Computed values

## Rb2GeBr2I2 (space group I4/mmm)
r2SCAN meta-GGA results
E_f: -1.40 eV atom⁻¹

## Pd4Ag2Hg (space group Immm)
SevenNet-l3i5 (machine-learned potential) results
transverse elastic wave velocity in the polycrystal: 1.724 km s⁻¹
Debye characteristic temperature from elastic data: 225.4 K

## W2Mo2STe7 (space group P3m1), neutral v_Te (site 5 of 7), 36-atom cell, μ_i = μ_i(pure element)
r2SCAN meta-GGA results
remark: doubtful: it includes the strain energy of another functional's geometry
defect formation energy: 1.72 eV

## alpha-Rb2Te (space group Pnma), (110) surface, 9.4 Å film
DFT (PBEsol) results
IP: 3.18 eV
experiment: Rb2Te (phase not stated): ionisation energy = 3.7 eV (photoemission threshold)

## LaRh2SbAs (space group P4/nmm)
MS1 results
DOS near E_F (about ±0.2 eV): 0.620 states/eV per atom

## Pd2Au2Al (space group I4/mmm), Sn substituting for Al, 1 in 5
r2SCAN meta-GGA results
DOS near E_F (about ±0.4 eV): 0.304 states/eV per atom

## La4InTe3 (space group I4/mmm), (1 0 0) facet, 9.6 Å thick
BLYP results
WF: 2.45 eV

## Hf3Zr2CN4 (space group I4/mmm), (1 1 0) facet, 6.8 Å thick
r2SCAN meta-GGA results
WF: 2.30 eV

## Ca3Pt4Zn7 (space group P-1), Al_Zn (next to 3 Pt and 5 Zn), 1 in every 14 substituted
HSE06 hybrid DFT results
DOS near E_F (about ±0.4 eV): 0.326 states/eV per atom

## Sb6STe8 (space group Cm)
r2SCAN+rVV10 results
CBM effective mass: 0.30 m0

## Y4OsBr4 (space group C2/c), Co substituting for Os, 1 in 4
HSE06 hybrid DFT results
ΔE_sub: 1.37 eV

## anatase titanium(IV) oxide (space group I4_1/amd), (1 0 1) facet, 7.0 Å thick
HSE06 hybrid DFT results
calculated minimum direct band gap: 4.927 eV
experiment: bulk TiO2 (anatase, I41/amd): smallest direct gap = 3.98 eV (experiment quoted from earlier work)